First-principles data

Q: What does DFT-PBEsol give for InAuAs2 [P2/m] (remark: without LO-TO splitting)?
A: The highest-frequency Γ mode without LO–TO splitting is 219 1/cm.

Task: estimate the DFT-HSE06 result for TaMoRhPt [Pmmm].
Answer: B0 290 GPa

Q: What does DFT-HSE06 give for MgP2O6 [C2/m]?
A: The formation enthalpy is -2.26 eV/atom.

Q: What does DFT-PBEsol give for Pb1 Y1 [Cmcm, No. 63]?
A: The volume is 28.1 Å³/atom.

Task: estimate the DFT-r2SCAN result for C3 Cd1 Li2 Ti6 [Cm, No. 8] (remark: doubtful).
Answer: formation enthalpy -0.54 eV/atom

Task: estimate the HLE17 result for Au2 Na2 S1 Se3 [Amm2, No. 38].
Answer: electron effective mass 0.89 m_0

Task: estimate the DFT-PBEsol result for T′-phase La2CuO4 (+1% biaxial strain parallel to (110)).
Answer: volume 14.2 Å³/atom
In experiments on unstrained La2CuO4 (Cmce), the volume is 13.58 Å³/atom (diffraction).

Q: What does DFT-HSE06 give for ordered Rb0.6Na0.4I [Immm, No. 71]?
A: The volume is 42.6 Å³/atom.